Simulation summary

1. AlRhSr2 in R3m: DFT (PBEsol) (remark: without LO-TO splitting) top zone-centre optical mode 323 cm⁻¹
2. magnesium indium selenide in P-42m: DFT (r2SCAN) (remark: without LO-TO splitting) top zone-centre optical mode 289 cm⁻¹
3. SnHgLi2SeTe3 in Cm, +2.4% uniaxial strain along [010]: hybrid DFT (HSE06) frequency of the lowest Γ-point optical mode (negative values denote imaginary frequencies) 35.76 cm⁻¹
4. ZnY2GeO6 in R3: SevenNet-0 (machine-learned potential) (remark: without LO-TO splitting) top zone-centre optical mode 616 cm⁻¹
5. Hg3ZnSe2Te2 in Cmm2: DFT (LDA) frequency of the lowest Γ-point optical mode (negative values denote imaginary frequencies) 19.51 cm⁻¹
6. half-Heusler SnAuSc in F-43m, at 4 GPa: hybrid DFT (HSE06) theoretical energy band gap 0.34 eV
7. MgGeO3 in R32: DFT (r2SCAN) frequency of the lowest Γ-point optical mode (negative values denote imaginary frequencies) 217.3 cm⁻¹, mean phonon thermal conductivity κph at a temperature of 300 K 16.02 W/mK, in-plane (⊥ c) lattice thermal conductivity at 300 K 14.83 W/mK, c-axis κ_lat at 300 K 18.39 W/mK, mean phonon thermal conductivity κph at 300 K, excluding phonon-isotope scattering 16.37 W/mK
8. BiScSe3 in P21/m: DFT (PBEsol) (remark: without LO-TO splitting) top zone-centre optical mode 270 cm⁻¹
9. PdNb in P4/nmm: DFT (r2SCAN) DOS near EF (about ±0.2 eV) 0.751 states/eV per atom, Fermi-surface average of vF 3.777 10⁵ m/s
10. CdI2-type silicon disulfide: optB88-vdW V/N 18.8 Å³/atom [lab value: SiS2 (I-42d): volume 21.34 Å³/atom (diffraction)]
11. Al2CO in I-42d, -1% uniaxial strain along [100]: DFT (PBEsol) theoretical direct band gap 2.122 eV
12. InRb2CsBr3Cl in Pm, +1.6% biaxial strain in the (001) plane: DFT (r2SCAN) maximum distance from Cl to its first-shell neighbors 3.579 Å, strain component in the direction normal to (001) -2.159 %